1. C1 Ge3 Sn8 (space group P3m1), +1.5% biaxial strain in the (0001) plane: MS2 density of states within about 0.4 eV of the Fermi level 0.163 states/eV per atom
2. O8 Si1 Sr1 Ta1 V1 (space group P3): DFT-PBEsol volume 13.9 Å³/atom
3. As1 Cs1 Na1 Rb1 (space group P6_3mc), at 2 GPa: TASK (remark: doubtful) hole mass (harmonic mean over directions) 1.912 m_e
4. Cu1 La1 Pb1 (space group P6_3mc), +0.75% biaxial strain in the (10-10) plane: DFT-HSE06 density of states within about 0.2 eV of the Fermi level 0.144 states/eV per atom, energy relative to the unstrained cell 0.991 meV/atom, mean in-plane stress, positive in tension 0.824 GPa
5. AuRhGeS4 (space group Imma): WC volume 18.4 Å³/atom
6. β-tin monoselenide (space group Cmcm): rev-vdW-DF2 volume 26.8 Å³/atom [experiment: SnSe (Fm-3m): volume 27.27 Å³/atom (diffraction)]
7. Ni1 Pd2 Sn4 (space group Cm): DFT-r2SCAN density of states within about 0.2 eV of the Fermi level 0.358 states/eV per atom
8. Al3 Co2 Ti3 (space group P-62m): r²SCAN+rVV10 density of states within about 0.2 eV of the Fermi level 0.418 states/eV per atom
9. Lu1 Se4 Ta1 (space group P2/c): DFT-PBEsol electron effective mass 1.30 m_e
10. Mg2 S4 Sn1 (space group I-42m), +2.4% biaxial strain in the (100) plane: DFT (LDA) theoretical band gap 2.07 eV [experiment: unstrained Mg2 S4 Sn1 (orthorhombic, Pnma): band gap 2.05 eV (approximate)]
11. Mg2 O7 Sr1 Ti2 (space group Cm), Cm order with 50% unlike pairs: DFT-r2SCAN volume 11.3 Å³/atom
12. Cd2 S2 Se3 Te1 Zn4 (space group Cm), +1% uniaxial strain along [001]: DFT-HSE06 theoretical band gap 1.72 eV
13. Co3PdSe4S4 (space group C2/m): r²SCAN+rVV10 volume 16.9 Å³/atom
14. spinel tricobalt tetraselenide: DFT-PBEsol density of states within about 0.4 eV of the Fermi level 0.677 states/eV per atom, shear modulus (Hill average) 40.86 GPa, Young's modulus (Hill average) 110.9 GPa, elastic constant C11 180.8 GPa, elastic constant C12 103.1 GPa, elastic constant C44 42.24 GPa
15. Nb1 S3 Se5 W3 (space group P3m1): HSE06+D3(BJ) (remark: doubtful: it includes the strain energy of another functional's geometry) formation energy -0.80 eV/atom
16. β-tungsten monoboride, -1.2% biaxial strain in the (001) plane: PET-OMAD-S (machine-learned potential) energy relative to the unstrained cell 4.435 meV/atom, mean in-plane stress, positive in tension -6.065 GPa
17. Cu1 F6 Sr2 (space group Cmce), +1% uniaxial strain along [100]: DFT-HSE06 largest spin moment on one atom 0.804 μB
18. C4H12I4N2 (space group P-1), at 1.5 GPa: DD-r²SCANH theoretical smallest direct gap 3.503 eV
19. B1 Fe1 Ni2 (space group Pnma), +1.5% biaxial strain in the (001) plane: DFT-PBEsol volume 9.4 Å³/atom
20. Zr4NiPt3Ge4 (space group Pm), +3% uniaxial strain along [010]: PET-OMAD-S (machine-learned potential) volume 16.6 Å³/atom
21. Au4 Ca1 Hg2 (space group I4/mmm): DFT-PBEsol density of states within about 0.2 eV of the Fermi level 0.274 states/eV per atom
22. Pd1 Sb1 Zr1 (space group Pnma): DFT (LDA) density of states within about 0.4 eV of the Fermi level 0.501 states/eV per atom
23. Ag2 Mg3 Sn1 Zr2 (space group Fmmm): DFT-PBEsol elastic Debye temperature 297.1 K
24. BaAg2Pd (space group Cmcm), +1.6% biaxial strain in the (100) plane: PET-MAD-S 1.6 (machine-learned potential) volume 25.3 Å³/atom